First-principles data

rhombohedral KFeO3 (potassium iron oxide) (space group R-3); PBEsol; V/N: 13.0 Å³ per atom
L12 Co3V; r2SCAN; V/N: 10.5 Å³ per atom [experiment: Co3V (P6/mmm): volume 11.21 Å³/atom (diffraction)]
orthorhombic PbMgF4 (lead magnesium fluoride) (space group Cmcm); PBEsol (remark: without LO-TO splitting); top zone-centre optical mode: 609 1/cm
tetragonal intermetallic Cu12In3Sn (space group P4/mmm); PBEsol (remark: without LO-TO splitting); top zone-centre optical mode: 212 1/cm